First-principles data

Sn2CGe [P-4m2] | PW91+SOC | density of states at the Fermi level: 0.114 states/eV per atom
TiS2 [P42/nmc], P = 8 GPa | LDA | volume: 16.1 Å³ per atom; vs measured: TiS2 (C2/m) at ambient pressure: volume = 39.12 Å³/atom (diffraction)
body-centered cubic K | r2SCAN (remark: doubtful: the k-mesh, or the interpolation on it, may be too coarse) | density of states within about 0.2 eV of the Fermi level: 0.676 states/eV per atom | mean Fermi velocity: 9.107 10⁵ m/s
Ag8S [Immm], input structure: Imm2 | MACE-MPA-0 (machine-learned potential) | energy relative to the Immm structure: 0.000 meV/atom
Ta3WC4 [Pmmm] | r2SCAN | density: 14.68 g/cm³ | mean distance to the nearest neighbour: 2.215 Å | lattice constant a: 3.137 Å | lattice constant b: 4.447 Å | lattice constant c: 6.283 Å | mean distance from the W site to its 6 nearest neighbours: 2.217 Å
Y2GeSiO7 [Cm], [001] axis strained by -1.5%, remaining dimensions unchanged | PBE | energy relative to the unstrained cell: 1.949 meV/atom | uniaxial stress, positive in tension: -2.641 GPa
zincblende Si0.5Ge0.5 | PBE | formation energy: 0.02 eV per atom
PbCdTe2 [P-6m2] | PET-OMAD-S (machine-learned potential) (remark: doubtful: it includes the strain energy of another functional's geometry) | formation energy: -0.10 eV per atom
SrCaZr2O6 [P4/mmm] | PBE | volume: 14.3 Å³ per atom
Sn2GeSiTe8 [P-42m] | PBE | density of states within about 0.4 eV of the Fermi level: 0.589 states/eV per atom
MoReSe4, sheet | PBE | formation energy: -0.40 eV per atom
Mn3NiN [P-4m2], ε_biax = +2.4% in the (001) plane | PBEsol | strain normal to the (001) plane: -1.160 %
Hf2MoN3 [Immm] | PBEsol (remark: doubtful: it includes the strain energy of another functional's geometry) | formation energy: -1.64 eV per atom
LiPbN [P42/mmc], P = 3 GPa | r2SCAN+rVV10 | calculated band gap: 0.00 eV
ordered Hg0.75Zn0.25 [Fm-3m] | PBEsol | formation energy: 0.11 eV per atom
Sr2SeSO2 [Cc], ε_biax = +3% in the (001) plane | PBEsol | longest distance from S to its first shell of neighbours: 1.710 Å | strain normal to the (001) plane: -2.714 %
argutite (GeO2), +2.25% equibiaxial strain in (110), other strain components zero | PBE | calculated smallest direct gap: 0.648 eV; vs measured: unstrained GeO2 (rutile, P42/mnm): band gap = 4.6 eV
YIn2N3 [P-3m1] | WC | formation energy: -0.71 eV per atom
MnFe3B4 [Pm] | revPBE | magnetic moment: 0.70 μB per atom
NiPSe3 [R3], ε_biax = +1.5% in the (0001) plane | rev-vdW-DF2 (remark: doubtful: the gap is so narrow that the bands may be inverted) | electron effective mass: 0.59 electron masses
Ta5NbC3N3 [Imm2] | WC | calculated band gap: 0.00 eV
TiAl2 [Cmcm] | MACE-MPA-0 (machine-learned potential) | volume: 15.9 Å³ per atom; vs measured: TiAl2 (Cmmm): volume = 16.09 Å³/atom (diffraction)
Co4AlGe [P-6m2] | SevenNet-l3i5 (machine-learned potential) | shear modulus (Hill average): 61.16 GPa | Young's modulus (Hill average): 166.1 GPa | elastic constant C11: 317.4 GPa | elastic constant C12: 183.7 GPa | elastic constant C13: 96.68 GPa | elastic constant C33: 364.2 GPa
hexagonal ZnTe [P63mc] | r2SCAN | calculated smallest direct gap: 1.819 eV; vs measured: ZnTe (P63mc): band gap = 2.3 eV (nanostructure, micro-photoluminescence of single nanowires at room temperature)
TiWCP [P-6m2] | PET-MAD-S 1.6 (machine-learned potential) | elastic constant C44: 183.2 GPa
L12 NaPb3 | MACE-MPA-0 (machine-learned potential) | longitudinal speed of sound in a polycrystal: 2.351 km/s | transverse speed of sound in a polycrystal: 1.163 km/s | elastic Debye temperature: 125.3 K
Cu2InGaO4 [P2/m] | PBEsol | bulk modulus: 148 GPa
FeMnCuNi [Pmmm] | MACE-MPA-0 (machine-learned potential) (remark: not the ground state) | formation energy: 0.06 eV per atom
CoNi3Ge2Si2 [Pm], -2.25% equibiaxial strain in (001), other strain components zero | PBE | mean distance to the nearest neighbour: 2.285 Å | shortest distance from Ge to its first shell of neighbours: 2.299 Å | longest distance from Ge to its first shell of neighbours: 2.648 Å
Hf3ZrO8 [P-4m2], at 12 GPa | PBE | lattice constant a: 3.545 Å | lattice constant c: 10.18 Å | density: 9.794 g/cm³ | mean distance to the nearest neighbour: 2.066 Å
Ti2AlN [P63/mmc], -1.6% biaxial strain in the (0001) plane | SevenNet-0 (machine-learned potential) | energy relative to the unstrained cell: 4.844 meV/atom | mean in-plane stress, positive in tension: -3.694 GPa
MoTe2, nanosheet, -0.8% in-plane uniaxial strain perpendicular to the shortest lattice vector | r2SCAN | electron affinity: 3.90 eV